compound & space group & case & method & remark & result & experiment \\
\hline
ordered Ta0.5Nb2.5Co2Cu & No. 139 & - & MACE-MPA-0 (machine-learned potential) & - & bulk modulus 163 GPa & - \\
Sc3URe8 & No. 156 & - & DFT-HSE06 & - & average DOS within approximately ±0.4 eV of the Fermi level 0.556 states/eV per atom; near-E_F spin polarization -7.61 %; largest local magnetic moment (spin contribution) 1.867 μB & - \\
Sn2GeSe3 & P3m1 & - & DFT-HSE06 & - & calculated E_g (direct) 0.414 eV & - \\
Cs2PdS2 & No. 71 & (010) surface plane, slab thickness = 11.0 Å & DFT-r2SCAN & - & surface formation energy 0.5 J/m² & - \\
Pt7Cu5 & No. 99 & - & r2SCAN+SOC & - & average DOS within approximately ±0.4 eV of the Fermi level 0.909 states/eV per atom & - \\
NbPt & No. 123 & Zr_{Nb} center, 1/16 substitution & DFT-r2SCAN & - & substitutional energy -0.4 eV & - \\
B2 TiRu & No. 221 & - & PET-OMAD-S (machine-learned potential) & - & ΔE_f -0.7 eV atom⁻¹ & formation enthalpy = -154 kJ/mol (calorimetry) \\
NbRh2Zn & I4/mmm & - & DFT (LDA) & - & average DOS within approximately ±0.2 eV of the Fermi level 0.379 states/eV per atom; ⟨v_F⟩ 5.551 10⁵ m/s & - \\
Mn2Fe2Ni3 & I4mm & - & DFT-r2SCAN & - & average DOS within approximately ±0.4 eV of the Fermi level 0.953 states/eV per atom; near-E_F spin polarization -3.97 %; largest local magnetic moment (spin contribution) 2.856 μB & - \\
L12 SnNi3 & - & - & PBEsol+SOC & - & average DOS within approximately ±0.4 eV of the Fermi level 0.864 states/eV per atom & - \\
ordered In0.75Al0.25P0.75Sb0.25 & No. 8 & H_{i}^0 center, 32-atom cell, μ_i = μ_i(pure element) & r2SCAN+rVV10 & doubtful & formation energy 1.5 eV & - \\
Ag2SiSe3 & No. 36 & - & DFT-PBEsol & - & calculated E_g (direct) 0.671 eV & - \\